Computed values

compound; symmetry; case; theory; remark; result; experiment
Nb2In4Al; P4/mbm, #127; -; DFT-r2SCAN; -; "shear modulus 68 GPa; Young's modulus 168 GPa"; -
NdZnAsO; R-3m, #166; -; the study of doping limits (r2SCAN, against HSE06's band edges); -; "p-type doping limit above the valence-band top -0.97 eV; n-type doping limit below the conduction-band bottom 0.59 eV"; -
In2SbSe2; C2/m, #12; -; r2SCAN+rVV10; -; energy of formation -0.52 eV per atom; -
ThRu2B2(111); Fddd, #70; -; DFT-r2SCAN; -; surface energy 1.93 J/m²; -
CaMg4Te5; R-3m, #166; -; evGW0; -; calculated band gap 2.13 eV; -
Pt7IrO15F; P31; (0001) surface; DFT-r2SCAN; may be polar; surface energy 1.45 J/m²; -
orthorhombic chromium monoboride; -; -; DFT-r2SCAN; -; bulk modulus 284 GPa; bulk modulus 269 GPa (powder, X-ray diffraction under hydrostatic compression)
Sc2WB3; Cmcm; -; DFT-r2SCAN; -; "density 7.13 g/cm³; energy above competing phases 149 meV/atom; cohesive energy 6.29 eV/atom; states at Fermi level 0.56 per eV per atom"; -